Simulation summary

- trigonal TiNbP2 (P-3m1, #164): r2SCAN meta-GGA D(E) averaged from about 0.2 eV below to about 0.2 eV above EF 0.810 states/eV per atom, average Fermi velocity 3.129 10⁵ m/s, polarization-averaged intraband plasma energy 4.068 eV, bare c-axis plasma frequency ωp,c 4.446 eV, product of resistivity and electron mean free path, averaged over directions 11.11 10⁻¹⁶ Ω m², in-plane ρ0 × λ (⊥ c) 12.68 10⁻¹⁶ Ω m²
- tetragonal SrCd3Ga (I4mm, #107): r²SCAN+D3(BJ) ΔEf -0.3 eV per atom
- L12 Ni3Fe (Pm-3m, #221), (001)-plane biaxial strain: +1.2%: DFT (PBEsol) lowest zone-center optical phonon frequency (negative if imaginary) 195.4 cm^-1
- monoclinic InSe (C2/m, #12), (100)-plane biaxial strain: -1.5%: PET-MAD-S 1.6+D3(BJ) (machine-learned potential) (remark: doubtful: it relaxed to a cell whose proportions differ from the given one's by over 8%) lowest zone-center optical phonon frequency (negative if imaginary) 57.35 cm^-1
- hexagonal Zr3C2As (P63/mmc, #194): DFT-LDA computed bandgap energy 0.0 eV
- rhombohedral Au3VS3Se (R3m, #160): r2SCAN meta-GGA effective mass of electrons 1.78 mₑ
- orthorhombic YRhNiIn (Imm2, #44): HSE06 hybrid DFT (remark: doubtful: it relaxed to a cell whose proportions differ from the given one's by over 8%) volume 18 Å³ per atom
- orthorhombic Ga3SeP2 (Immm, #71): DFT (PBEsol) Debye temperature derived from elastic moduli 389.3 K
- 3R-WS2 (R3m), -1.6% uniaxial strain along [1-100]: HSE06+D3 volume 18 Å³ per atom; vs experimental value: unstrained WS2 (R3m): volume 17.74 Å³/atom (diffraction)
- tetragonal Rh5Ag (P4/mmm, #123), at 4 GPa: r2SCAN meta-GGA volume 14 Å³ per atom
- monoclinic Zn2GaAl (C2/m, #12), at 12 GPa: HISS lowest zone-center optical phonon frequency (negative if imaginary) 97.40 cm^-1
- orthorhombic Ca2Pd2Si (Immm, #71): r2SCAN meta-GGA bulk resistivity at room temperature 20 μΩ-cm
- tetragonal ZnRh2NiC (P4/mmm, #123): rev-vdW-DF2 volume 12 Å³ per atom
- rhombohedral LiNbO3 (R3c, #161), (0001)-plane biaxial strain: -2%: HSE06+BSE Eb^exc of the direct-exciton ground state 0.679 eV, lowest dipole-allowed exciton energy 4.624 eV, n_BSE(589 nm) 2.370; vs experimental value: unstrained LiNbO3 (trigonal, R3c): refractive index 2.286 (at 633 nm)
- trigonal Zr3S4Te2 (P3m1, #156), (0001)-plane biaxial strain: -2%: rVV10 volume 25 Å³ per atom
- trigonal Y2In3Ga3N8 (P3m1, #156): PET-OMat-S (machine-learned potential) ΔEf -0.5 eV per atom
- monoclinic Ag2HgSiSeTe3 (Cm, #8): HSEsol+SOC computed minimum direct energy gap 0.601 eV, direction-averaged hole mass mh (harmonic mean) 0.157 mₑ
- HfIrCuAl (F-43m): DFT (PBEsol) K0 187 GPa
- MgCd2S3 (Immm), +3% shear strain between [010] and [001]: r2SCAN meta-GGA ⟨dNN⟩ 2.660 Å, distance from magnesium to the closest atom in its first coordination shell 2.632 Å, longest Mg–X distance (X = first-shell neighbor) 2.692 Å
- cubic NbSi (P213, #198): optPBE-vdW D(E) averaged from about 0.2 eV below to about 0.2 eV above EF 0.510 states/eV per atom
- hexagonal Al2InP3 (P6322, #182): DFT (PBEsol) D(E) averaged from about 0.4 eV below to about 0.4 eV above EF 0.312 states/eV per atom
- rhombohedral SrCu (R-3m, #166): PBEsol+D3(BJ) volume 28 Å³ per atom
- tetragonal Mn2InGe (P4/mmm, #123): r2SCAN meta-GGA (remark: doubtful: it relaxed to a cell whose proportions differ from the given one's by over 8%) D(E) averaged from about 0.2 eV below to about 0.2 eV above EF 0.765 states/eV per atom, average Fermi velocity 4.152 10⁵ m/s, near-EF spin polarization -42.12 %, polycrystalline shear modulus in the Voigt-Reuss-Hill approximation 10.98 GPa, E_VRH 30.61 GPa, elastic stiffness constant C11 73.08 GPa
- PbSi2Ge3 (Imm2): PET-OMAD-S (machine-learned potential) ΔEf 0.1 eV per atom